Within GLLB-SC, InAl2N3 (I-4m2) (at 5 GPa) is found to have a theoretical band-gap energy of 3.26 eV.
Within r²SCAN, Rb2ZnCl4 (I4/mmm) is found to have a volume of 28.4 Å³/atom. Experimentally, Rb2ZnCl4 (Pnma) has a volume of 30.66 Å³/atom (diffraction).
AgRhPdZn (F-43m) was studied in HSE06, where its volume equals 14.9 Å³/atom.
Ag2TiSe3 (Imm2) was studied in PBEsol, where its theoretical direct band gap equals 1.071 eV.
CsCuC2 (P4_2/mmc) (+1.5% uniaxial strain along [110]) was studied in HSE06+BSE, where its exciton binding energy (lowest direct state) equals 0.712 eV.
Sc2Al2GeO8 (C2/m) was studied in MACE-MPA-0+D3(BJ) (machine-learned potential) (remark: doubtful: the cell and its end members may not have kept one structure), where its energy of mixing ΔE_mix (reference states: Al4GeO8 and Sc4GeO8, both in space group C2/m) equals 53.38 meV atom⁻¹.
Within PBEsol, CaCo3B (Pm-3m) is found to have a softest optical mode frequency at q = 0 (negative if unstable) of 61.49 cm-1.
TiW (Cmm2) was studied in r2SCAN+SOC, where its volume equals 16.2 Å³/atom.
Within MACE-MPA-0+D3(BJ) (machine-learned potential), HfSnPt2Se8 (P2/m) (+2.4% uniaxial strain along [100], other dimensions held) is found to have an elastic strain energy of 4.413 meV atom⁻¹ and an axial stress under uniaxial loading (tensile positive) of 2.499 GPa.
Within MACE-MPA-0+D3(BJ) (machine-learned potential), TaTe2H (R3m) is found to have a softest optical mode frequency at q = 0 (negative if unstable) of 102.2 cm-1.
Ti3Pt3Ge2C (I-4m2) was studied in LDA, where its formation enthalpy equals -0.40 eV per atom.
CdVPd2 (P4/mmm) was studied in PET-OMAD-S (machine-learned potential), where its shear modulus (VRH average) equals 60.92 GPa, its Young's modulus (Voigt–Reuss–Hill average) equals 162.5 GPa, its single-crystal elastic constant C11 equals 251.8 GPa, its single-crystal elastic constant C12 equals 100.9 GPa, its single-crystal elastic constant C13 equals 134.5 GPa and its single-crystal elastic constant C33 equals 222.4 GPa.
NaLi5 (P-62m) was studied in PBEsol, where its ρ_calc equals 0.701 g/cm^3, its nearest-neighbor distance averaged over all atoms equals 3.129 Å, its unit-cell parameter a equals 5.509 Å, its unit cell dimension c equals 5.199 Å, its mean nearest-neighbour (NN) distance of sodium for a coordination number of 12 equals 3.212 Å and its mean nearest-neighbour (NN) distance of lithium for a coordination number of 12 equals 3.177 Å.
SrO2 (Cmcm) was studied in AFQMC, where its cohesive energy of the solid equals 4.431 eV per atom.
Within r2SCAN+SOC, Pb3SiGe4 (R3m) is found to have a density of electronic states g(E) within roughly 0.2 eV on either side of the Fermi level of 0.273 states/eV per atom.
Within MACE-MPA-0+D3(BJ) (machine-learned potential), SrH2PbO2BrCl (Cm) is found to have a formation enthalpy of -1.82 eV per atom.
TaNb2W3 (P4/mmm) was studied in LDA, where its volume equals 16.2 Å³/atom.
Within PBEsol, Mg3PtPd2 (P4/mmm) is found to have a single-crystal elastic constant C44 of 76.74 GPa, an orientationally averaged unscreened plasma frequency of 6.781 eV, an intraband plasma frequency ωp (E ∥ ab) of 6.197 eV, a c-axis Drude plasma frequency of 7.820 eV, a ρ × λ (directional average) of 12.15 10⁻¹⁶ Ω m² and an in-plane ρλ product of 14.21 10⁻¹⁶ Ω m².
BaSb2B2O7 (R32) was studied in r²SCAN, where its unit-cell parameter a equals 5.102 Å, its unit cell dimension c equals 22.03 Å, its ρ_calc equals 5.160 g/cm^3 and its nearest-neighbor distance averaged over all atoms equals 1.668 Å.
Within PBEsol on HSE06 bands + SOC, ordered Sc0.75Al0.25N (C2/m) (+0.75% biaxial strain in the (001) plane) is found to have an electron mobility averaged over all directions at room temperature of 540.3 cm2/V·s, a directionally averaged electron mobility in the plane of the applied strain at room temperature of 679.7 cm2/V·s, a 300 K electron mobility, perpendicular to the plane of strain of 261.3 cm2/V·s, a directionally averaged hole mobility at room temperature of 299.0 cm2/V·s, a mean μp within the strained plane at room temperature of 238.7 cm2/V·s and a component of the hole mobility tensor normal to the strained plane at room temperature of 419.8 cm2/V·s.
MgRuGa (Pmmm) was studied in SG4, where its polycrystalline transverse sound velocity equals 2.964 km/s and its Debye temperature from elastic constants equals 376.0 K.
Within rVV10, ordered LaSe0.75S0.25At (Cm) is found to have a formation enthalpy of -1.84 eV per atom.
Within optB88-vdW, BaPdZn2 (R-3m) (+1.2% biaxial strain in the (0001) plane) is found to have a density of electronic states g(E) within roughly 0.2 eV on either side of the Fermi level of 0.582 states/eV per atom, a ⟨vF⟩ of 5.089 10⁵ m/s, an elastic strain energy of 2.209 meV atom⁻¹ and a mean in-plane stress σ∥ (positive = tensile) of 1.740 GPa.
Ra2ZrSnO6 (Fm-3m) (-1% biaxial strain in the (001) plane) was studied in HSE06, where its theoretical band-gap energy equals 5.65 eV.
Within GLLB-SC, AlN (Fm-3m) (at 15 GPa) is found to have a theoretical band-gap energy of 8.23 eV. When AlN (wurtzite, P63mc) at ambient pressure is measured, the band gap is 5.9 eV (300 K).
Within PBEsol, MgLaCu2 (Fm-3m) is found to have a volume of 19.6 Å³/atom.
Ga2AlSb3 (I-4m2) (+3.6% uniaxial strain along [100]) was studied in PBEsol, where its softest optical mode frequency at q = 0 (negative if unstable) equals 49.65 cm-1, its κl,avg (300 K) equals 27.64 W m-1 K-1, its κL perpendicular to c at room temperature equals 29.20 W m-1 K-1 and its κl,avg (300 K, no isotope scattering) equals 28.17 W m-1 K-1.
Zr2MgIn (Pmmm) (on the lattice of Zr2ZnIn) was studied in PBEsol, where its electron-phonon coupling strength λ equals 0.339 and its electronic MFP λe (T = 300 K) equals 6.699 nm.
Within PBEsol, NbPdSi (P-62m) is found to have a compression modulus of 212 GPa.
Within rev-vdW-DF2, YAuS2 (R-3m) is found to have a volume of 26.4 Å³/atom.
Zn3Ga2 (P-3m1) was studied in PBEsol, where its ρ_calc equals 6.510 g/cm^3, its nearest-neighbor distance averaged over all atoms equals 2.593 Å, its unit-cell parameter a equals 4.102 Å, its unit cell dimension c equals 5.873 Å and its average Zn-site bond length (first coordination sphere) equals 2.829 Å.
Within PBEsol, cubic KTaO3 is found to have a volume of 12.7 Å³/atom. Experimentally, it has a volume of 12.69 Å³/atom (298 K, diffraction).